Simulation summary

In experiments on RbMnTe2 (I-4m2), a = 4.539, c = 15.055 Å (single crystal, single-crystal X-ray diffraction).
Task: estimate the DFT (PBEsol) result for RbMnTe$_{2}$ (space group #119).
Answer: cell length a 4.305 Å, unit-cell parameter c 14.35 Å, volumetric mass density 4.939 g/cm^3, ⟨d$_{NN}$⟩ 2.881 Å and separation of the closest pair of atoms 2.605 Å

Task: estimate the BLYP+D3 result for a Ge$_\text{Ga}$ center (next to 1 Ga and 3 Se) in ordered GaSe$_{0.5}$S$_{0.5}$ (space group #187) (on 1 of 16 sublattice sites) (remark: doubtful: the moment doesn't fit the electron count, so bands are partly filled on this k-mesh).
Answer: total magnetic moment per cell 0.562 Bohr magnetons and maximum site-projected spin moment 0.102 Bohr magnetons

Task: estimate the vdW-DF-cx result for a sheet of CrSiTe3 (space group R-3) (1 layer).
Answer: orientationally averaged effective hole mass (harmonic average) 0.275 m₀ and maximum site-projected spin moment 3.104 Bohr magnetons

In the lab, AlF3 (R-3c) shows a density of 3.07 g/cm³ (288 to 298 K).
Q: What does r2SCAN meta-GGA give for cubic AlF$_{3}$?
A: The cell length a is 3.592 Å, the volumetric mass density is 3.008 g/cm^3, the ⟨d$_{NN}$⟩ is 1.796 Å and the mean nearest-neighbour (NN) distance of aluminum for a coordination number of 6 is 1.796 Å.

Q: What does optB86b-vdW give for an atomically thin sheet of HfSnS$_{2}$Se$_{2}$ (space group #6) (1L) (remark: doubtful)?
A: The work function φ is 5.96 eV.

Experiment gives undoped Na0.5Bi0.5TiO3 (alloy, R3c) an optical gap of 3.03 eV (ceramic, direct-gap Tauc plot, UV-visible Tauc plot).
Q: What does PW91 give for a Nb$_\text{Ti}$ center (6-fold site) in NaBiTi$_{2}$O$_{6}$ (space group #146) (with 12.5% niobium)?
A: The calculated largest gap near E$_{F}$ is 2.504 eV and the calculated gap between the highest occupied and lowest unoccupied levels is 0.000 eV.

Q: What does DFT (PBE) give for TaAg3 (space group Pm-3m)?
A: The density of states within about 0.2 eV of the Fermi energy is 1.873 states/eV per atom.

Q: What does DFT (PBE) give for AlInGa4P4As2(010) surface (space group Cm, monoclinic) (thickness t = 5.9 Å)?
A: The CBM depth below vacuum is 5.00 eV.

Task: estimate the DFT (PBEsol) result for MgZnCd$_{4}$O$_{6}$ (space group #5).
Answer: formation enthalpy -1.36 eV per atom

Task: estimate the DFT (PBEsol) result for Pb3CdSeSTe2 (space group P1).
Answer: volume 28.5 Å^3/atom

Q: What does PBE0@PBE give for ordered Mg$_{0.5}$Cd$_{0.25}$Zn$_{0.25}$O (space group #156)?
A: The calculated E$_{g}$^dir is 3.231 eV.

Task: estimate the DFT (PBE) result for ordered Zr$_{0.5}$Ti$_{0.5}$Si$_{2}$ (space group #22).
Answer: formation enthalpy -0.53 eV per atom

Q: What does rev-vdW-DF2 give for the (001) surface of MnAs (space group Pnma) (8.9 Å film)?
A: The density of states within about 0.2 eV of the Fermi energy is 0.708 states/eV per atom, the spin polarization near E$_{F}$ is -31.72 % and the maximum site-projected spin moment is 2.731 Bohr magnetons.

Task: estimate the r2SCAN meta-GGA result for a (100) slab of ordered Si$_{0.5}$Sn$_{0.5}$ (space group #44) (film thickness: 6.3 Å, termination: H).
Answer: slab thickness between the outermost non-H nuclei 4.448 Å and smallest separation between two non-hydrogen atoms 2.339 Å

Task: estimate the DFT (PBE) result for TaSiC2 (space group P3m1) (under +4.5% of biaxial strain in the (0001) plane (on the ordered crystal's own axes)).
Answer: density of states within about 0.4 eV of the Fermi energy 0.413 states/eV per atom

Task: estimate the DFT (PBEsol) result for Ga2AlBi3 (space group P3m1) (remark: doubtful).
Answer: density of states within about 0.4 eV of the Fermi energy 0.111 states/eV per atom

Q: What does DFT (PBE) give for a (11$\bar{2}$0) slab of CuCrSe$_{2}$ (space group #160) (7.3 Å slab) (remark: doubtful: it includes the strain energy of another functional's geometry)?
A: The specific surface energy is 0.44 J m⁻².

Task: estimate the r2SCAN meta-GGA result for the (110) surface of Lu2Si2O7 (space group C2/m) (5.3 Å film) (remark: doubtful: it includes the strain energy of another functional's geometry).
Answer: specific surface energy 1.28 J m⁻²

Task: estimate the PBE+D3(BJ) result for Ag (space group Fm-3m).
Answer: density of states within about 0.4 eV of the Fermi energy 0.279 states/eV per atom

Q: What does WC give for Li substituting for Cu (site 3 of 3) in AuCuSn2 (space group P3m1) (1 in 9)?
A: The density of states within about 0.4 eV of the Fermi energy is 0.323 states/eV per atom.

Q: What does DFT (PBE) give for a S$_\text{Sn}$[0] center in SnS$_{2}$ (space group #227) (48 atoms per supercell)?
A: The average nearest-neighbor outward relaxation at the defect site is -0.119 Å and the largest atomic shift in the host crystal is 0.134 Å.

Task: estimate the r2SCAN meta-GGA result for CdZn$_{2}$Se$_{3}$ (space group #186).
Answer: calculated largest gap near E$_{F}$ 1.357 eV and calculated gap between the highest occupied and lowest unoccupied levels 1.357 eV

Q: What does PET-OMAD-S (machine-learned potential) give for a Ga$_\text{Si}$ center in ordered TiSi$_{0.5}$Ge$_{0.5}$ (space group #12) (on 1 of 7 sublattice sites)?
A: The substitutional energy is 0.17 eV.

Q: What does DFT (PBE) give for a (010) slab of ordered Ta$_{0.5}$Nb$_{0.5}$WO$_{4}$ (space group #35) (3.5 Å slab) (remark: doubtful)?
A: The density of states within about 0.2 eV of the Fermi energy is 0.191 states/eV per atom.

Q: What does HSE06@PBE give for a S$_\text{i}$[0] center in ordered CdS$_{0.6}$Se$_{0.4}$ (space group #8) (30 atoms per supercell)?
A: The calculated largest gap near E$_{F}$ is 1.324 eV and the calculated gap between the highest occupied and lowest unoccupied levels is 1.324 eV.

Q: What does HSE06@PBE give for a (010) slab of GaAl$_{2}$P$_{3}$ (space group #9) (11.7 Å slab)?
A: The E$_{vac}$ − E$_{VBM}$ is 6.07 eV.

Q: What does PBE0@PBE give for an atomically thin sheet of SnZnTe$_{2}$ (space group #160) (1L) (remark: doubtful)?
A: The E$_{vac}$ − E$_{VBM}$ is 5.72 eV.

Experiment gives NbC (fcc, Fm-3m) a density of 7.8 g/cm³ (pyrolytic deposit).
Task: estimate the DFT (PBEsol) result for NbC (space group #187).
Answer: cell length a 3.027 Å, unit-cell parameter c 2.860 Å, volumetric mass density 7.679 g/cm^3, ⟨d$_{NN}$⟩ 2.258 Å and mean nearest-neighbour (NN) distance of niobium for a coordination number of 6 2.258 Å

Task: estimate the DFT (PBEsol) result for FeCo$_{2}$Pt (space group #12).
Answer: density of states within about 0.4 eV of the Fermi energy 1.052 states/eV per atom, spin polarization near E$_{F}$ -46.52 % and maximum site-projected spin moment 2.513 Bohr magnetons

Task: estimate the DFT-LDA result for a Se$_\text{Ta}$[0] center in WTaSe$_{4}$ (space group #187) (24 atoms per supercell).
Answer: density of states within about 0.4 eV of the Fermi energy 0.222 states/eV per atom

Task: estimate the DFT (PBE) result for ZnScGaO$_{4}$ (space group #74).
Answer: mean nearest-neighbour (NN) distance of scandium for a coordination number of 6 2.106 Å

Q: What does DFT (PBEsol) give for a Ga$_\text{Si}$ center (next to 4 C) in Si$_{4}$C$_{3}$Ge (space group #6) (on 1 of 16 sublattice sites)?
A: The substitutional energy is -0.48 eV.